Calculated properties

Crystal	Space group	Case	Functional	Calculated minimum direct band gap [eV]	experimental value
CO2	Fddd	-	PBE+D3	5.303	-
In4TeSeS2	P3m1	-	PBEsol0	1.080	-
orthorhombic Cd2 Mg1 O6 Zn3	#21	(010) plane strained biaxially by -1%	HSE06@PBE	2.012	-
MgZn3O4	Amm2	-1.2% biaxial strain in the (010) plane	PBE+D3(BJ)	1.316	Mg0.25Zn0.75O (alloy, wurtzite, P63mc): band gap = 3.8 eV (film, 300 K, optical absorption)
tetragonal ordered Ga0.5Al0.5As	#115	(001) plane strained biaxially by -4.5%, remaining dimensions unchanged	HSE06@PBE	2.034	-
K3TeF	Pm-3m	-	PBE	2.577	-
monoclinic germanium oxide	#9	-	HSE06@PBE	5.198	GeO2 (rutile, P42/mnm): band gap = 4.68 eV
tetragonal I5 Pb2 Rb1	#140	-	PBE0@PBE	3.456	-